Simulation summary

As measured, unstrained Rh (Fm-3m) has a volume of 13.75 Å³/atom (diffraction).
Task: estimate the PET-OMAD-S (machine-learned potential) result for hcp metallic rhodium (+1% axial strain in the [0001] direction).
Answer: average volume per atom 14 Å3/atom

Task: estimate the optB88-vdW result for cubic KPbCl3.
Answer: single-crystal elastic constant C44 3.09 GPa, isotropic Poisson ratio (VRH) 0.343, polycrystalline longitudinal elastic wave velocity v_l 3.383 km s⁻¹, aggregate shear-wave velocity V_S 1.652 km s⁻¹ and elastic-constant Debye temperature T_D 166.6 K

Experimentally, Bi2S1.5Te1.5 (alloy, R-3m) has a band gap of 0.2 eV (ARPES at 10-80 K).
Q: What does PBE+D3 give for ordered Bi2S1.5Te1.5 (R3m, no. 160)?
A: The computed band gap is 0.3 eV.

Q: What does DFT-LDA give for CuZnO2 (Pmma, no. 51)?
A: The N(E) within ~0.2 eV of E_F is 0.349 states/eV per atom.

Q: What does LAK give for ordered Si0.5Ge2.5P4 (Pm, no. 6) (remark: doubtful: the gap is so narrow that the bands may be inverted)?
A: The hole effective mass (harmonic mean over directions) is 0.656 m_e.

Q: What does GGA-PBEsol give for NbW (R-3m, no. 166)?
A: The N(E) within ~0.4 eV of E_F is 0.691 states/eV per atom.

As measured, unstrained GaSb (phase not stated) has a shear modulus of 34.2 GPa (isotropic average). As measured, unstrained GaSb (zincblende, F-43m) has a Young's modulus of 88 GPa (isotropic polycrystal average) and a Poisson's ratio of 0.31.
Q: What does DFT-LDA give for GaSb (gallium antimonide) (lattice fixed to that of InSb) (remark: doubtful)?
A: The VRH shear modulus G is 23.90 GPa, the aggregate Young's modulus Y (VRH) is 50.09 GPa, the single-crystal elastic constant C11 is 44.45 GPa, the single-crystal elastic constant C12 is 5.49 GPa, the single-crystal elastic constant C44 is 27.40 GPa and the isotropic Poisson ratio (VRH) is 0.048.

Task: estimate the DFT-LDA result for VSnS4 (C2/m) (+2.4% uniaxial strain along [001]).
Answer: N(E) within ~0.2 eV of E_F 0.571 states/eV per atom, spin polarisation in the vicinity of the Fermi level 5.73 %, largest atomic spin magnetic moment 0.144 Bohr magnetons, energy relative to the unstrained structure 4.388 meV per atom and σ_uniaxial (tensile > 0) 3.023 GPa

Q: What does PBE+SOC give for CuGaSeTe (Cm, no. 8) (remark: doubtful: it includes the strain energy of another functional's geometry)?
A: The heat of formation is -0.1 eV/atom.

In experiments on WO3 (monoclinic, P21/c), a = 7.297, b = 7.528, c = 7.68 Å (powder, P21/n setting, XRD Rietveld refinement, on the paper's own axes). In experiments on unstrained WO3 (P21/c), the density is 7.16 g/cm³.
Q: What does GGA-PBEsol give for gamma-tungstic oxide (+1% biaxial strain parallel to (001))?
A: The unit cell dimension a is 7.691 angstrom, the b-axis length is 7.573 angstrom, the c lattice constant is 7.650 angstrom, the density ρ is 6.912 g/cm³, the mean nearest-neighbor separation is 1.811 angstrom and the shortest O–X distance (X in the first shell) is 1.804 angstrom.

Task: estimate the HSEsol result for ordered AlTe0.25Se0.5S0.25 (P3m1, no. 156).
Answer: computed minimum vertical band gap 2.024 eV

Q: What does GGA-PBEsol give for TiNbN2 (I41/amd, no. 141)?
A: The N(E) within ~0.2 eV of E_F is 0.448 states/eV per atom and the relative energy vs. the C2/m polymorph is 0.32 meV per atom.

Task: estimate the SevenNet-l3i5 (machine-learned potential) result for BeMnSeS (Pmm2, no. 25) (remark: not the ground state).
Answer: VRH shear modulus G 25.92 GPa and aggregate Young's modulus Y (VRH) 69.89 GPa

Task: estimate the rev-vdW-DF2 result for ZrPtSe4 (P2/m, no. 10) (remark: without LO-TO splitting).
Answer: highest optical phonon frequency at Γ 237 cm⁻¹

Task: estimate the r2SCAN+D4 result for Ga2NSb (P-4m2, no. 115).
Answer: avg. Fermi velocity v_F 6.245 10⁵ m/s

Q: What does r²SCAN give for ordered Sc0.125Ga0.5Al0.375N (Pm, no. 6)?
A: The computed band gap is 3.2 eV.

Q: What does CHGNet 0.3.0 (machine-learned potential) give for Mg3Al (Pm-3m, no. 221)?
A: The average volume per atom is 21 Å3/atom.

Task: estimate the PET-OMat-S (machine-learned potential) result for Nb3V3Fe2 (R3m, no. 160).
Answer: incompressibility 186 GPa

When C (Fd-3m) is measured, the bulk modulus is 442 GPa (diamond, ultrasonic measurement).
Task: estimate the WC result for C (carbon) (Fd-3m, no. 227).
Answer: incompressibility 432 GPa

In experiments on CsBr (Pm-3m) at ambient pressure, the band gap is 7.3 eV.
Task: estimate the r²SCAN result for B2 cesium bromide (at a pressure of 2 GPa).
Answer: computed minimum vertical band gap 5.292 eV

Q: What does PET-OMat-S+D3(BJ) (machine-learned potential) give for YSc3InN5 (Cm, no. 8) (+1.2% axial strain in the [010] direction)?
A: The energy relative to the unstrained structure is 1.719 meV per atom and the σ_uniaxial (tensile > 0) is 3.766 GPa.

Task: estimate the PBE+U result for Ba2AuVO6 (I4/mmm, no. 139).
Answer: largest atomic spin magnetic moment 0.000 Bohr magnetons

Task: estimate the GGA-PBE result for CoZr3Ni2Si3 (P3m1).
Answer: density ρ 5.872 g/cm³, mean nearest-neighbor separation 2.476 angstrom, unit cell dimension a 3.962 angstrom, c lattice constant 11.11 angstrom and mean distance d_avg of the 7 nearest atoms from the Zr site 2.703 angstrom

Task: estimate the GGA-PBE result for CrFeCuGa (P4mm, no. 99) (at a pressure of 16 GPa).
Answer: average volume per atom 12 Å3/atom